Simulation summary

Compound & Space group & Case & expt. & Functional & V/N [Å³ per atom] \\
\hline
Bi1 Li2 Nb1 O6 & No. 148 & +1.5% biaxial strain in the (0001) plane & - & SevenNet-0 (machine-learned potential) & 12 \\
tausonite (strontium titanate) & - & at 3 GPa & SrTiO3 (Pm-3m) at ambient pressure: volume 11.91 Å³/atom (diffraction) & PET-OMat-S (machine-learned potential) & 12 \\
β-Si3N4 & P63/m & +3% biaxial strain in the (11-20) plane & unstrained Si3N4 (P63/m): volume 10.39 Å³/atom (200 K, diffraction) & GFN1-xTB (tight binding) & 12 \\
cubic lead hafnate & - & - & PbHfO3 (Pbam): volume 14.12 Å³/atom (diffraction) & PW91 & 14 \\
ordered In$_{0.5}$Al$_{1.5}$O$_{3}$ & No. 8 & +0.5% biaxial strain in the (001) plane & - & GGA-PBE & 11 \\
Cl1 N1 Pd2 & No. 115 & - & - & PET-OMat-S (machine-learned potential) & 16 \\
Ge2Si3 & Imm2 & - & - & PET-OMat-S (machine-learned potential) & 22 \\
wurtzite magnesium telluride & - & -3% biaxial strain in the (0001) plane & unstrained MgTe (P63mc): volume 32.42 Å³/atom (diffraction) & GGA-PBE & 33 \\